First-principles data

PBEsol+DMFT run on V3Mn5Co3Zn (P3m1) finished: calculated band-gap energy = 0.00 eV
r2SCAN meta-GGA run on Hf₂Ir₂Co₂InSn (No. 115), at the lattice parameters of Hf₂Ir₂Co₂ZnIn finished: calculated band-gap energy = 0.00 eV
HSE06 hybrid DFT run on HfCuSiAs (No. 129), under +0.75% shear between [001] and [100] finished: calculated band-gap energy = 0.00 eV
DD-r2SCANH run on Rb2TeO2F4 (I4/m) finished: calculated band-gap energy = 8.75 eV
HSE06 hybrid DFT run on ordered FeS₀.₂₅Te₀.₇₅ (No. 99), (001) plane strained biaxially by +1.5% finished: calculated band-gap energy = 0.00 eV
DFT-LDA run on Zr₂Ag₂In₃Sn (No. 69) finished: calculated band-gap energy = 0.00 eV
HSE03 run on CdY₂Cu₂ (No. 127) finished: calculated band-gap energy = 0.00 eV
SG4 run on TiTa₃C₃Si (No. 160) finished: calculated band-gap energy = 0.00 eV
DFT-LDA run on CH8N4O4S (P-1), at 0.5 GPa finished: calculated band-gap energy = 5.26 eV
r2SCAN meta-GGA run on Mg2PbZnTe4 (Cm) finished: calculated band-gap energy = 1.40 eV
DFT (PBEsol) run on Ba₂ScTaO₆ (No. 123) finished: calculated band-gap energy = 1.07 eV; vs observed: Ba2ScTaO6 (Fm-3m): band gap 4.66 eV (powder, diffuse reflectance)
HSE06 hybrid DFT run on In₄Hf₂SiO₁₂ (No. 1) finished: calculated band-gap energy = 4.13 eV
LC-ωPBE run on C₉H₇N₃OTe (No. 2) finished: calculated band-gap energy = 8.22 eV
HSE06 hybrid DFT run on MgCrRh4Ga2 (P4/mmm) finished: calculated band-gap energy = 0.00 eV
HISS run on Ni7Ge (P-6m2) (remark: doubtful: the cell isn't fully relaxed) finished: calculated band-gap energy = 0.00 eV
evGW0@r2SCAN run on SnZnTe2 (P63mc) finished: calculated band-gap energy = 0.63 eV